Q: What does r2SCAN+D3(BJ) give for TaS2 (space group No. 166) (external pressure of 1.5 GPa)?
A: The cell volume per atom is 19 Å³ per atom.
In the lab, TaS2 (Fmm2) at ambient pressure shows a volume of 35.06 Å³/atom (diffraction).

Q: What does r2SCAN meta-GGA give for HfZrCo4 (space group P-3m1)?
A: The cell volume per atom is 14 Å³ per atom.

Q: What does vdW-DF3-opt2 give for CsCl-type LaIn (space group No. 221)?
A: The cell volume per atom is 30 Å³ per atom.

Q: What does MACE-MPA-0 (machine-learned potential) give for Mo5Sb4 (space group I4/m)?
A: The cell volume per atom is 19 Å³ per atom.

Q: What does r2SCAN+rVV10 give for Bi3Se4 (space group No. 166)?
A: The cell volume per atom is 29 Å³ per atom.
As measured, it has a volume of 29.67 Å³/atom (diffraction).

Q: What does r2SCAN meta-GGA give for KAgO2 (space group No. 47)?
A: The cell volume per atom is 16 Å³ per atom.

Q: What does DFT (PBEsol) give for PtRh3Al (space group No. 44)?
A: The cell volume per atom is 14 Å³ per atom.

Q: What does DFT (PBEsol) give for KNaMnCl6 (space group C2) (spins parallel)?
A: The cell volume per atom is 28 Å³ per atom.

Task: estimate the SevenNet-0 (machine-learned potential) result for KB2SbO6 (space group No. 148).
Answer: cell volume per atom 13 Å³ per atom
In the lab, KB2SbO6 (Cc) shows a volume of 12.15 Å³/atom (293 K, diffraction).

Q: What does DFT (PBEsol) give for Hg4PbSe4Te (space group No. 44)?
A: The cell volume per atom is 32 Å³ per atom.

Q: What does DFT (PBEsol) give for Ga4AlN2As3 (space group No. 160)?
A: The cell volume per atom is 18 Å³ per atom.

Task: estimate the SG4 result for La4Ir3Zn (space group No. 25) (+4.5% [100] uniaxial strain).
Answer: cell volume per atom 24 Å³ per atom

Q: What does rVV10 give for laitakarite (Bi4Se3) (space group No. 166)?
A: The cell volume per atom is 32 Å³ per atom.
When it is measured, the volume is 30.08 Å³/atom (diffraction).

Task: estimate the PET-OMAD-S+D3(BJ) (machine-learned potential) result for Al8Sb7As (space group No. 42).
Answer: cell volume per atom 27 Å³ per atom

Q: What does PET-OMat-S (machine-learned potential) give for WMoPd4 (space group No. 123)?
A: The cell volume per atom is 15 Å³ per atom.

Q: What does Stillinger-Weber (force field) give for Cd2Zn2S3Te (space group No. 160)?
A: The cell volume per atom is 24 Å³ per atom.